Computed values

Cs6 O5 Pb2 (C2/m, no. 12) / r2SCAN+rVV10 / V/N 28.8 Å3/atom
B2 Na1 O6 Ta1 (R-3, no. 148) / r2SCAN / V/N 10.9 Å3/atom
Al7 Cu16 Nd6 (Fm-3m, no. 225) / r2SCAN / V/N 16.8 Å3/atom
Ba1 Ir2 P2 (I4/mmm, no. 139) / r2SCAN / V/N 20.0 Å3/atom; vs measured: volume = 19.58 Å³/atom (diffraction)
Ac1 Al6 Ba1 (Pmm2, no. 25) / r2SCAN / V/N 25.2 Å3/atom
actinium mononitride (P63mc, no. 186) / r2SCAN+rVV10 / V/N 24.6 Å3/atom
Pd1 Pt3 S4 (P42/m, no. 84) / r2SCAN+rVV10 / V/N 17.0 Å3/atom
Cu3 P4 Ti2 (Pm, no. 6) / r2SCAN / V/N 15.2 Å3/atom